Calculated properties

HSE06 hybrid DFT gives perovskite lanthanum scandate (based on the r2SCAN crystal structure) a calculated minimum direct band gap of 5.85 eV. In experiments on LaScO3 (Pnma), the band gap is 6.0 eV (onset of optical conductivity). revPBE predicts that pyrochlore yttrium dititanate has a C33 of 320 GPa, a C44 of 86.9 GPa and a C66 of 86.9 GPa. In the lab, it shows a C44 of 97.18 GPa (single crystal, resonant ultrasound spectroscopy). revPBE gives PdH (palladium hydride) (space group Fm-3m) an a of 4.155 Å. Experimentally, PdH (Fm-3m) has a = 4.02 Å (diffraction). B3LYP gives TiCl4 (titanium(IV) chloride) (space group P21/c) (remark: it relaxed far from the starting structure) an a of 16.236 Å, a b of 10.707 Å, a c-axis lattice parameter of 16.261 Å and a β of 102.09 deg. BLYP gives ordoñezite (zinc antimonate) an a of 4.806 Å and a c-axis lattice parameter of 9.507 Å. As measured, it has a = 4.653, c = 9.28 Å (single crystal, X-ray diffraction). AM05 gives defect chalcopyrite ZnGa2Se4 (space group I-4) an E_f of -0.63 eV/atom. G0W0@HSE06 gives Er2CdS4 spinel (based on the r2SCAN crystal structure) (remark: 4f levels left out) a calculated minimum direct band gap of 2.96 eV. As measured, it has a band gap of 1.8 eV (spinel). DFT-LDA gives dwornikite (NiSO4·H2O) an a of 6.571 Å, a b of 7.566 Å, a c-axis lattice parameter of 7.242 Å and a β of 117.45 deg. When it is measured, a = 6.829, b = 7.605, c = 7.463 Å (monoclinic kieserite type (alpha), single crystal, 293 K, C2/c setting, single-crystal XRD, on the paper's own axes).